PBE+U predicts that monoclinic Na2Ni2TeO6 (C2/m) has a unit cell dimension a of 5.332 Å, a b-axis length of 9.074 Å, a lattice parameter c of 5.842 Å and a conventional unit-cell parameter β of 109.3 °. DFT-r2SCAN gives monoclinic TaMoRu2Ni2Si6 (Cm) (+2% uniaxial strain along [001]) a unit cell dimension a of 13.58 Å, a b-axis length of 3.866 Å, a lattice parameter c of 6.925 Å, a density ρ of 7.101 g cm⁻³, a ⟨d_NN⟩ of 2.413 Å and a shortest bond length from Ru to its first coordination sphere of 2.425 Å. HSE06+D3 predicts that monoclinic C6FI2N3O6 (C2) (+2% uniaxial strain along [001]) has a unit cell dimension a of 10.90 Å, a b-axis length of 8.742 Å, a lattice parameter c of 6.506 Å, a density ρ of 2.599 g cm⁻³, a ⟨d_NN⟩ of 1.372 Å and a shortest bond length from F to its first coordination sphere of 1.315 Å. Measurements on NaRhF6 (R-3) find a = 5.24, c = 14.62 Å (powder XRD). DFT-r2SCAN predicts that rhombohedral NaRhF6 (sodium rhodium fluoride) (R-3) has a unit cell dimension a of 5.089 Å, a density ρ of 3.635 g cm⁻³ and a ⟨d_NN⟩ of 1.921 Å. DFT-HSE06 predicts that rhombohedral ZnAl4As4S (R3m) has a unit cell dimension a of 3.994 Å, a lattice parameter c of 48.67 Å, a density ρ of 3.742 g cm⁻³, a ⟨d_NN⟩ of 2.408 Å, a shortest bond length from Zn to its first coordination sphere of 2.418 Å and a longest Zn bond length in the first coordination shell of 2.455 Å. DFT-r2SCAN gives monoclinic Zr3VN (zirconium vanadium nitride) (C2/m) a unit cell dimension a of 7.047 Å, a b-axis length of 9.998 Å, a lattice parameter c of 6.097 Å, a density ρ of 6.323 g cm⁻³, a ⟨d_NN⟩ of 2.136 Å and a conventional unit-cell parameter β of 124.1 °. In experiments on SnBr2 (Pnma), a = 8.394, b = 4.237, c = 10.525 Å (X-ray powder diffraction, on the paper's own axes) and the density is 4.92 g/cm³. r2SCAN+rVV10 predicts that orthorhombic tin(II) bromide (Pnma) has a unit cell dimension a of 8.567 Å, a b-axis length of 4.188 Å, a lattice parameter c of 10.45 Å, a density ρ of 4.936 g cm⁻³, a ⟨d_NN⟩ of 2.813 Å and a shortest bond length from Sn to its first coordination sphere of 2.782 Å. DFT-r2SCAN predicts that YAu4Ag2 (I4/mmm) (-1% biaxial strain in the (001) plane) has a unit cell dimension a of 7.042 Å, a lattice parameter c of 5.416 Å, a density ρ of 13.51 g cm⁻³, a ⟨d_NN⟩ of 2.799 Å, a shortest bond length from Au to its first coordination sphere of 2.794 Å and a longest Au bond length in the first coordination shell of 3.352 Å. DFT-PBEsol predicts that orthorhombic Co-Pt-Ni compound CoPt3Ni4 (Imm2) (+2% biaxial strain in the (100) plane) has a unit cell dimension a of 3.496 Å, a b-axis length of 3.783 Å, a lattice parameter c of 15.07 Å, a density ρ of 14.65 g cm⁻³, a ⟨d_NN⟩ of 2.520 Å and a shortest bond length from Pt to its first coordination sphere of 2.534 Å. Experiment gives Pd4Si (amorphous) a density of 10.3 g/cm³ (298 K). DFT-r2SCAN gives tetragonal Pd4Si (palladium silicide) (P4/nmm) a unit cell dimension a of 3.954 Å, a lattice parameter c of 9.715 Å, a density ρ of 9.922 g cm⁻³, a ⟨d_NN⟩ of 2.488 Å, a shortest bond length from Pd to its first coordination sphere of 2.389 Å and a longest Pd bond length in the first coordination shell of 2.834 Å. DFT-HSE06 predicts that tetragonal Sr2Ag2SeTeF2 (P4mm) has a unit cell dimension a of 4.262 Å, a lattice parameter c of 9.524 Å, a density ρ of 6.099 g cm⁻³ and a ⟨d_NN⟩ of 2.662 Å. r2SCAN+D3(BJ) gives triclinic C20H20S2 (P-1) (at 2 GPa) a unit cell dimension a of 4.308 Å, a b-axis length of 7.560 Å, a lattice parameter c of 10.80 Å, a density ρ of 1.554 g cm⁻³, a ⟨d_NN⟩ of 1.174 Å and a shortest bond length from H to its first coordination sphere of 1.079 Å. When unstrained MgGeO3 (R-3) is measured, a = 4.937, c = 13.741 Å (298 K, X-ray powder diffraction). When unstrained MgGeO3 (ilmenite, R-3) is measured, the density is 4.97 g/cm³. DFT-HSE06 predicts that ilmenite-type MgGeO3 (R-3) (-1% uniaxial strain along [0001]) has a unit cell dimension a of 4.944 Å, a lattice parameter c of 13.60 Å, a density ρ of 5.014 g cm⁻³, a ⟨d_NN⟩ of 1.888 Å, a shortest bond length from Ge to its first coordination sphere of 1.857 Å and a longest Ge bond length in the first coordination shell of 1.944 Å. DFT-HSE06 predicts that monoclinic In3Al2As2Sb3 (Cm) (-2% biaxial strain in the (001) plane) has a unit cell dimension a of 14.26 Å, a b-axis length of 4.297 Å, a lattice parameter c of 10.80 Å, a density ρ of 5.203 g cm⁻³, a ⟨d_NN⟩ of 2.586 Å and a shortest bond length from As to its first coordination sphere of 2.455 Å. Experiment gives TiO2 (P21/c) a density of 4.72 g/cm³ (akaogiite). DFT-HSE06 predicts that baddeleyite-type TiO2 (P21/c) has a unit cell dimension a of 4.795 Å, a b-axis length of 4.854 Å, a lattice parameter c of 5.023 Å, a density ρ of 4.606 g cm⁻³, a ⟨d_NN⟩ of 1.900 Å and a conventional unit-cell parameter β of 99.94 °. DFT-r2SCAN gives rhombohedral Au2Al2C3 (gold aluminum carbide) (R3m) (at 4.5 GPa) a unit cell dimension a of 3.361 Å, a lattice parameter c of 27.86 Å, a density ρ of 8.848 g cm⁻³, a ⟨d_NN⟩ of 1.989 Å, a shortest bond length from Al to its first coordination sphere of 1.946 Å and a longest Al bond length in the first coordination shell of 2.088 Å.